{"formula": "Ir-Ga-Al compound Ir3Ga2Al", "sg": "P4/mmm", "xc": "optB88-vdW", "V/N [Å^3/atom]": 14.4}
{"formula": "L12 Ni3Ge", "xc": "r2SCAN-L", "V/N [Å^3/atom]": 11.2}
{"formula": "TiPdGe (titanium palladium germanide)", "sg": "P-62m", "case": "-1% [11-20] uniaxial strain", "lab value": "unstrained TiPdGe (P-62m): volume 15.52 Å³/atom (293 K, diffraction)", "xc": "N12", "V/N [Å^3/atom]": 15.1}
{"formula": "ordered Hf0.5Zr0.5Pb2", "sg": "P-1", "xc": "r2SCAN", "V/N [Å^3/atom]": 25.2}
{"formula": "InGaO3", "sg": "Cmc21", "lab value": "InGaO3 (P63/mmc): volume 11.42 Å³/atom (diffraction)", "xc": "rVV10", "V/N [Å^3/atom]": 12.9}
{"formula": "C15b Laves phase CaMgNi4", "xc": "HSEsol", "V/N [Å^3/atom]": 13.6}
{"formula": "NiSn", "sg": "P63/mmc", "lab value": "volume 18.18 Å³/atom (diffraction)", "xc": "r2SCAN", "V/N [Å^3/atom]": 17.0}
{"formula": "NaBaSF", "sg": "P4/nmm", "case": "+3.6% [001] uniaxial strain", "xc": "TM", "V/N [Å^3/atom]": 22.4}